First-principles data

With DFT-PBEsol, we obtain for LuAgO2 (P63/mmc) a volume of 15.4 Å³/atom.
With DFT (LDA), we obtain for SrPbH2O2ClBr (P3m1) (+1.6% uniaxial strain parallel to [11-20]) a volume of 18.2 Å³/atom.
Calculations on urea phase I (CH4N2O) (pressurized to 6 GPa) with rVV10 yield a volume of 7.5 Å³/atom. Measurements on CH4N2O (P-421m) at ambient pressure find a volume of 9.11 Å³/atom (293 K, diffraction).
With DFT-PBEsol, we obtain for LuTaSe4 (P2/c) a volume of 23.6 Å³/atom.
With DFT-HSE06, we obtain for Li2HgGeS2Se2 (Fmm2) (under biaxial strain of -2% in the (001) plane) a volume of 22.5 Å³/atom.
Calculations on InBi2 (P6/mmm) (+1.6% uniaxial strain parallel to [1-100]) with DFT-r2SCAN yield a volume of 31.3 Å³/atom.
Calculations on Li2BaSiO4 (I-42m) with DFT-r2SCAN yield a volume of 12.3 Å³/atom. Experiment gives Li2BaSiO4 (P63cm) a volume of 12.55 Å³/atom (298 K, diffraction).
With MACE-MPA-0 (machine-learned potential), we obtain for Au7Cu (Fmmm) a volume of 17.5 Å³/atom.